Computed values

Q: What does hybrid DFT (HSE06) give for RuWHfC (space group P-6m2, No. 187)?
A: The electronic DOS in a window of about ±0.2 eV centered on the Fermi energy is 0.373 states/eV per atom.

Q: What does DFT (r2SCAN) give for Mg6S5 (space group C2/m, No. 12)?
A: The ⟨d_NN⟩ (Mg site, 5-fold coordination) is 2.587 Å.

Task: estimate the r²SCAN+SOC result for SnAg7 (space group Fm-3m, No. 225) (biaxial ε_∥ = +0.5%, (111) plane).
Answer: atomic volume 18.1 Å³/atom

Task: estimate the DFT (r2SCAN) result for TaLuO4 (space group P2/c, No. 13) (ε_[010] = +1.6%, uniaxial).
Answer: atomic volume 12.0 Å³/atom
In the lab, unstrained TaLuO4 (P2/c) shows a volume of 11.92 Å³/atom (diffraction).

Task: estimate the MS-PBEl result for Ni4PdMo (space group F-43m, No. 216).
Answer: atomic volume 11.7 Å³/atom

Q: What does DFT-PBEsol give for TlCdRbCl6 (space group P312, No. 149)?
A: The elastic constant C33 is 13.82 GPa, the elastic constant C44 is 6.17 GPa, the Voigt-Reuss-Hill Poisson ratio ν_VRH is 0.334, the polycrystalline longitudinal sound velocity is 2.526 km s⁻¹, the transverse sound velocity v_t of the polycrystalline aggregate is 1.261 km s⁻¹ and the elastic Debye temperature θ_D is 133.0 K.

Q: What does DFT (r2SCAN) give for InCaSiH (space group P3m1, No. 156) (fixed CaInGeH cell)?
A: The lowest q = 0 optical phonon frequency ν_opt (minus sign if imaginary) is 117.0 cm^-1.

Q: What does SevenNet-0 (machine-learned potential) give for Al3In2As2Sb3 (space group R3m, No. 160) (biaxial ε_∥ = -3%, (0001) plane)?
A: The strain energy is 13.76 meV atom⁻¹ and the mean in-plane stress σ_∥ (positive = tensile) is -2.575 GPa.